Cs3In4Ga5 (I-4m2) / r²SCAN / net magnetization: 0.00 μB/atom
Sm2Zr3F16 (P422) / r2SCAN, of the electrons alone, at long wavelengths / refractive index: 1.821 / birefringence: 0.519
LiCrTiS4 (P2/m) / r2SCAN+rVV10 / formation energy per atom: -1.40 eV atom⁻¹
RbPN2 (I-42d) / r²SCAN / formation energy per atom: -0.64 eV atom⁻¹
Cs3Ca2Cl7 (I4/mmm) / r2SCAN+rVV10 / D_calc: 3.04 g/cm3 / energy relative to the most stable decomposition products: 2 meV atom⁻¹ / atomisation energy per atom: 3.96 eV atom⁻¹
GaAl3N4 (Pm) / r²SCAN / effective mass of electrons: 0.30 m_e
Zn2GeS4 (I-4) / HSE / theoretical min. direct gap: 3.11 eV / D_calc: 3.74 g/cm3
SbTe3 (R-3m) / optB86b-vdW / net magnetization: 0.00 μB/atom
BaPtSe2 (P4/mbm) / HSE / theoretical bandgap: 1.55 eV
LiPt2Ga (Fm-3m) / r²SCAN / total solar absorptance of a smooth, flat surface: 33 % / LSPR quality factor −ε′/ε″ (λ = 633 nm): 0.43 / optical reflectance for 633 nm light: 60 % / visible light transmittance of a film 10 nm thick: 29 % / polarised reflectance contrast ΔR at 633 nm: 0 points / E_p,mid/E_p,max of the three principal plasma energies: 1
Cs3AgO (P6_3/mmc), element: Ag / PBEsol, harmonic / PBEsol frequency of the lowest zone-center optical mode (imaginary given as negative): 21 1/cm / PBEsol maximum zone-center phonon frequency without the nonanalytic term: 311 1/cm / PBEsol frequency of the softest cell-doubling mode (negative values denote imaginary modes): 9 1/cm / largest imaginary phonon frequency from PBEsol (shown as negative, 0 if none): 0 1/cm / ω_max (PBEsol phonons): 311 1/cm / centroid of the PBEsol phonon density of states: 84 1/cm
RbLa2CuSe4 (Cmcm) / r²SCAN / atomic volume: 29.6 A^3/atom
Ba2SeCl2 (I4/mmm) / r2SCAN+rVV10 / net magnetization: 0.00 μB/atom
AgBr5Cl4 (I4/m) / r2SCAN+rVV10 / atomic volume: 29.5 A^3/atom
Sb3Te2S (P-3m1) / r2SCAN+rVV10 / formation energy per atom: -0.15 eV atom⁻¹
Mg3MoN4 (Pmn21) / r2SCAN with independent particles and HSE06's gap, at 589 nm / double refraction at 589 nm (if that is longer than the direct-gap wavelength): 0.032 / sub-direct-gap refractive index n(589 nm): 2.37
Ga3IrSeS2 (Cm), gap: HSE06, wavelength: 589, thickness: 500 / an independent-particle absorption spectrum (r2SCAN+rVV10, shifted to HSE06's gap) / theoretical absorption onset relative to the band gap: 0.35 eV / spread of the absorption onset energy E_onset between polarisations: 0.05 eV / α at λ = 589 nm: 0.00 per μm / photovoltaic efficiency limit for an absorber thickness of 500 nm: 7.0 %
cubic ZnIn2S4 (Fd-3m) / r2SCAN+rVV10 / net magnetization: 0.00 μB/atom
BaAl2Te4 (I422) / r2SCAN+rVV10 / atomic volume: 35.1 A^3/atom; vs lab value: BaAl2Te4 (P4/nbm): volume 34.77 Å³/atom (diffraction)
NbTeSe (P3m1) / r2SCAN+rVV10 / D_calc: 6.77 g/cm3 / energy relative to the most stable decomposition products: 59 meV atom⁻¹ / atomisation energy per atom: 4.72 eV atom⁻¹ / total DOS at the Fermi energy: 0.71 per eV per atom
CaPbSb2Br4 (P21/m) / r2SCAN+rVV10 / net magnetization: 0.00 μB/atom
Na2CaGeO4 (P2_12_12) / r²SCAN / theoretical bandgap: 3.82 eV
BaCd2Pb2 (I4/mmm) / r2SCAN+rVV10 / formation energy per atom: -0.42 eV atom⁻¹
Y6C2I7 (C2/m) / r2SCAN+rVV10 / atomic volume: 29.3 A^3/atom